Crystal; Space group; System; lab value; Method; Remark; Result
Ni3Si2; Cmcm; -; Ni3Si2 (Cmc21): formation enthalpy -228 kJ/mol (thermochemical value of Oelsen and Samson-Himmelstjerna); DFT-r2SCAN; -; formation energy -0.50 eV/atom
Sc7AlO12; R-3; (21-34) surface; -; DFT-r2SCAN; on (21−34), next to O and Sc; "r²SCAN barrier height E_b for dissociative chemisorption of gaseous H₂ 0.32 eV; kinetic barrier to dissociation of surface-bound H₂ with the r2SCAN meta-GGA 0.47 eV; r²SCAN transition state energy for dissociative chemisorption of H₂ 0.32 eV; E_ads(dissociated H₂, adjacent fragments, r2SCAN) -0.17 eV"
Sc3Pb2N2; P-3m1; (0001) surface; -; DFT-r2SCAN; -; work function 4.74 eV
SrAu₂O₄; I4₁/a; -; -; HSEsol; -; theoretical energy gap 3.38 eV